Task: estimate the PBE result for NaLiNi4O6 [P-3m1].
Answer: formation enthalpy -1.01 eV per atom

Q: What does PET-OMat-S+D3(BJ) (machine-learned potential) give for ordered GaTe0.125Se0.875 [P3m1]?
A: The formation enthalpy is -0.51 eV per atom.

Task: estimate the PBE+D3 result for 2H-SiC [P63mc] (started as wurtzite) (remark: doubtful: it includes the strain energy of another functional's geometry).
Answer: formation enthalpy -0.37 eV per atom
In experiments on SiC (cubic, beta, F-43m), the formation enthalpy is -65.3 kJ/mol, or -0.338 eV/atom (298.15 K).

Q: What does r2SCAN give for TaNbC [P3m1]?
A: The formation enthalpy is -0.68 eV per atom.

Task: estimate the PBE+U result for Ag2NiMn3O8 [P63mc].
Answer: formation enthalpy -1.30 eV per atom

Q: What does LDA give for Sn2ZnO3 [P4mm] (remark: doubtful: it includes the strain energy of another functional's geometry)?
A: The formation enthalpy is -1.39 eV per atom.

Task: estimate the PET-OMAD-S (machine-learned potential) result for ordered ZnS0.5Se0.5 [P3m1].
Answer: formation enthalpy -0.74 eV per atom

Task: estimate the PBEsol result for Ga2AlSb2As [P3m1].
Answer: formation enthalpy -0.18 eV per atom

Task: estimate the r2SCAN result for sulvanite copper niobium sulfide.
Answer: formation enthalpy -0.73 eV per atom

Q: What does PET-MAD-S 1.6 (machine-learned potential) give for Cd6S3Se2Te [P3m1]?
A: The formation enthalpy is -0.74 eV per atom.

Task: estimate the PET-OMat-S (machine-learned potential) result for AgNbP2 [R-3m].
Answer: formation enthalpy -0.18 eV per atom

Q: What does PBEsol give for AuAg2Cl3 [Cmcm]?
A: The formation enthalpy is -0.28 eV per atom.

Task: estimate the r2SCAN result for SmHfSi [I4/mmm] (remark: doubtful: it includes the strain energy of another functional's geometry).
Answer: formation enthalpy -0.54 eV per atom

Task: estimate the PBE result for MnZn4S5 [P3m1] (P3m1 order with 20% unlike pairs).
Answer: formation enthalpy -0.75 eV per atom

Q: What does rev-vdW-DF2 give for Ge2V2O5 [P-3m1]?
A: The formation enthalpy is -1.73 eV per atom.

Q: What does PBE give for W2SeTe3 [P3m1] (remark: doubtful: it includes the strain energy of another functional's geometry)?
A: The formation enthalpy is -0.10 eV per atom.

Task: estimate the LDA result for SnSi2Ge3 [P3m1] (remark: doubtful: it includes the strain energy of another functional's geometry).
Answer: formation enthalpy 0.10 eV per atom

Task: estimate the PBE result for Co15In4Ge [P4/mmm].
Answer: formation enthalpy 0.19 eV per atom

Task: estimate the vdW-DF-cx result for Be5Zr [P6/mmm].
Answer: formation enthalpy -0.26 eV per atom

Q: What does SCAN give for tetragonal hafnium oxide?
A: The formation enthalpy is -3.88 eV per atom.
As measured, HfO2 (phase not stated) has a formation enthalpy of -271 kcal/mol (298 K).

Task: estimate the PBE result for PbBi2ZrO6 [R3] (R3 order with 20% unlike pairs) (remark: doubtful: it includes the strain energy of another functional's geometry).
Answer: formation enthalpy -1.74 eV per atom

Task: estimate the PBEsol result for CsKS [F-43m].
Answer: formation enthalpy -1.03 eV per atom

Q: What does PBEsol give for CoNiSi2 [Pmm2]?
A: The formation enthalpy is -0.56 eV per atom.

Task: estimate the r2SCAN result for PtNi3Al4 [R3] (remark: doubtful: it includes the strain energy of another functional's geometry).
Answer: formation enthalpy -0.75 eV per atom

Task: estimate the PBE result for InNbC2 [P63mc].
Answer: formation enthalpy 0.49 eV per atom

Q: What does LDA give for HfWO5 [Pmm2] (remark: doubtful: it includes the strain energy of another functional's geometry)?
A: The formation enthalpy is -2.88 eV per atom.

Task: estimate the MACE-MPA-0 (machine-learned potential) result for ordered ScIn0.5Ga0.5Se3 [P-6m2].
Answer: formation enthalpy -0.94 eV per atom

Task: estimate the PBE+D3(BJ) result for LiBeAs [P4/nmm].
Answer: formation enthalpy -0.50 eV per atom

Task: estimate the LDA result for YScAl2N4 [Pmm2] (remark: doubtful: it includes the strain energy of another functional's geometry).
Answer: formation enthalpy -1.78 eV per atom

Q: What does PW91 give for Li2NbAsO6 [R3] (remark: doubtful: it includes the strain energy of another functional's geometry)?
A: The formation enthalpy is -1.98 eV per atom.

Task: estimate the MACE-MPA-0 (machine-learned potential) result for InSbSe2 [I4/mcm].
Answer: formation enthalpy -0.13 eV per atom

Q: What does revPBE give for Ge2Bi2Te5 [Cm] (remark: doubtful: it includes the strain energy of another functional's geometry)?
A: The formation enthalpy is -0.12 eV per atom.
In experiments on Ge2Bi2Te5 (P-3m1), the formation enthalpy is -210 kJ/mol (powder, 298 K, EMF of concentration cells).